DFT results

Ti3Hf in Cmcm
functional: DFT-r2SCAN
density of states within about 0.4 eV of the Fermi level: 1.089 states/eV per atom

C6Hf5Sc, (010)-oriented slab, ~10 Å slab cut parallel to the {110} planes of the cubic parent structure
functional: DFT-PBEsol
work function: 3.8 eV

Cu2GeTe3 in Imm2
functional: GAM
density of states within about 0.2 eV of the Fermi level: 0.163 states/eV per atom

AuCo2Zr3 in P4/mmm, no. 123, neutral Zr-on-Co antisite defect, 24-atom simulation cell
functional: DFT-PBEsol
mean outward shift of the defect site's first shell of neighbours: 0.055 Å
largest shift of a host atom: 0.134 Å

(110)-oriented CrGaMn2 surface in P4/mmm, no. 123, 4.0 Å thick layer
functional: DFT-HSE06
work function: 4.3 eV

NbMo4, (010) film, about 9 Å thick ({110} on the underlying cubic axes), with Re for the outermost Mo
functional: DFT-r2SCAN
work function: 4.8 eV

GaIn5Se5Te in Cm, no. 8, isolated sheet, 1-layer
functional: SCAN
calculated band gap: 1.7 eV

Ca4MgSe5 in R-3m, no. 166, neutral Se vacancy (site 3 of 3), 40-atom simulation cell
functional: DD-RSH-CAM+SOC
calculated widest gap near the Fermi level: 1.477 eV
calculated gap between filled and empty levels: 1.365 eV

Ni4Pd in Immm, no. 71
functional: DFT-r2SCAN
volume: 12 Å³ per atom

NbSi2Ta2 in P4/mbm, no. 127
functional: DFT-PBEsol
volume: 16 Å³ per atom

(001)-oriented AuCuPd3 surface in C2/c, no. 15, 4.5 Å thick layer
functional: DFT-PBEsol
surface energy: 1.5 J/m²

ordered Hf0.5Zr0.5Cu3 in R-3, no. 148
functional: DFT-r2SCAN
volume: 14 Å³ per atom

MoNiRu2 in P4/mmm, no. 123, neutral Ni vacancy, 32-atom simulation cell
functional: DFT-HSE06
density of states within about 0.4 eV of the Fermi level: 0.545 states/eV per atom

(100)-oriented CoNi2Pd surface in I-4m2, no. 119, 7.1 Å thick layer
functional: EAM (force field)
surface energy: 1.8 J/m²

NbW6Mo5 in Immm, (001) surface, 20.1 Å film
functional: DFT-HSE06
remark: doubtful: it includes the strain energy of another functional's geometry
surface energy: 3.6 J/m²

(100)-oriented CuRhSe4 surface in P2/m, no. 10, 19.2 Å thick layer
functional: DFT-r2SCAN
surface energy: 0.5 J/m²

Ca2O3Zn in Cmc21, no. 36, P replacing O (4-fold site), 1 out of 24
functional: DD-PBE0
calculated gap between filled and empty levels: 2.314 eV
net spin moment of the cell: 1 μB
largest spin moment on one atom: 0.310 μB

Au5Ca4In in P4/mmm, no. 123
functional: PET-MAD-S 1.6 (machine-learned potential)
shear modulus (Hill average): 20.64 GPa
Young's modulus (Hill average): 55.00 GPa
elastic constant C11: 76.84 GPa
elastic constant C12: 42.01 GPa
elastic constant C13: 43.12 GPa
elastic constant C33: 82.15 GPa

(11-20)-oriented AlCdSSb surface in R3m, no. 160, 4.3 Å thick layer
functional: DFT-HSE06
surface energy: 0.4 J/m²

LaIrZn in P-6m2, (11-20) surface, 10.8 Å film
functional: HSEsol
remark: doubtful: it includes the strain energy of another functional's geometry
surface energy: 1.2 J/m²

Cl4Cs2F2Se in I4/mmm, no. 139, Bi replacing Se, 1 out of 4
functional: TASK
net spin moment of the cell: 1.006 μB
largest spin moment on one atom: 0.165 μB

BaIn2Y in P4/mmm, no. 123, neutral Ba vacancy, 32-atom host supercell, chemical potentials taken from the elemental phases
functional: OFR2
remark: doubtful: it includes the strain energy of another functional's geometry
formation energy: 1.9 eV

TaTe8V3 in R-3m, no. 166, isolated sheet, 1-layer
functional: r2SCAN+D3(BJ)
calculated band gap: 0.0 eV

Te3TiZr in P21/m, no. 11
functional: DFT-PBEsol
formation energy: -0.9 eV per atom

IrO2 in P42/mnm
functional: vdW-DF-cx
density of states within about 0.4 eV of the Fermi level: 0.483 states/eV per atom

(110)-oriented AgAuZr2 surface in P4/mmm, no. 123, 4.3 Å thick layer
functional: PET-OMat-S (machine-learned potential)
surface energy: 1.3 J/m²

Ag2AlSc4Zn in R-3m, no. 166, neutral Al vacancy, 32-atom host supercell, chemical potentials taken from the elemental phases
functional: DFT-HSE06
remark: doubtful: it includes the strain energy of another functional's geometry
formation energy: 2.1 eV

SnGe in Cm, neutral Li interstitial, 36-atom cell
functional: SG4
density of states within about 0.4 eV of the Fermi level: 0.163 states/eV per atom

Ga4InMgO8 in F-43m, no. 216
functional: DFT-HSE06
calculated band gap: 0.0 eV

Al5Rh2 in P63/mmc, no. 194
functional: BLYP
remark: doubtful: it includes the strain energy of another functional's geometry
formation energy: -0.8 eV per atom

Au2MgSrZn in C2, no. 5
functional: optB88-vdW
density of states within about 0.4 eV of the Fermi level: 0.451 states/eV per atom

Ruddlesden–Popper O7Sr3Ti2, Bi replacing Sr (12-fold site), 1 out of 6
functional: SCAN
remark: doubtful: the moment doesn't fit the electron count, so bands are partly filled on this k-mesh
calculated widest gap near the Fermi level: 2.690 eV
calculated gap between filled and empty levels: 0.000 eV
measured: undoped O7Sr3Ti2 (I4/mmm): band gap 3.14 eV (powder, UV-visible diffuse reflectance)